With PET-OMat-S (machine-learned potential), we obtain for La2Ir2Ni [Immm, #71] (remark: without LO-TO splitting) a highest Γ-point phonon frequency of 225 cm^-1.
With DFT-HSE06, we obtain for PdAg3N [Pm-3m, #221] (remark: without LO-TO splitting) a highest Γ-point phonon frequency of 565 cm^-1.
With DFT-r2SCAN, we obtain for Sc6In2O [Fm-3m, #225] a mass density of 4.715 g/cm3, an average nearest-neighbor distance of 2.435 Å, a lattice constant a of 8.988 Å and an average distance from the Sc site to its first coordination shell of 2.222 Å.
With DFT-HSE06, we obtain for Mn3Ni [Pm-3m] (remark: doubtful) a theoretical energy gap of 0.00 eV.
Calculations on PdNi2Al [P4/mmm, #123] (pressurized to 7.5 GPa) with DFT-r2SCAN yield a lowest zone-centre optic mode frequency (negative when imaginary) of 168.8 cm^-1.
Calculations on Sr2SnS4 [P21/m] with DD-PBE0 yield a theoretical smallest valence-to-conduction band gap at the same k-point of 3.690 eV.
Calculations on KTlCu4Nb2S8 [Pm] (+2% biaxial strain in the (100) plane, other dimensions held) with DFT-r2SCAN yield an E_strain of 2.503 meV/atom and an average in-plane normal stress (+ tensile, − compressive) of 0.781 GPa.
With r²SCAN+D3(BJ)-ATM, we obtain for Ag2InF5 [Immm, #71] a heat of formation of -1.97 eV per atom.
Calculations on W7Ir [C2/m, #12] with DFT-r2SCAN yield a λep of 0.697 and a mean free path of electrons at room temperature of 3.863 nm.
Calculations on wurtzite-stannite MgCu2SiS4 (-2.4% (010) biaxial strain) with DFT (LDA) yield a theoretical energy gap of 1.82 eV. In experiments on unstrained MgCu2SiS4 (Pmn21), the band gap is 3.2 eV (powder, UV/Vis/NIR diffuse reflectance).
With r²SCAN+D3(BJ), we obtain for Cs2NaAlH6 [Fm-3m, #225] a heat of formation of -0.36 eV per atom.
With DFT-PBEsol, we obtain for Zr2CrMn2Fe [C2/m, #12] (remark: doubtful) a net magnetic moment μ of 0.44 μ_B/atom.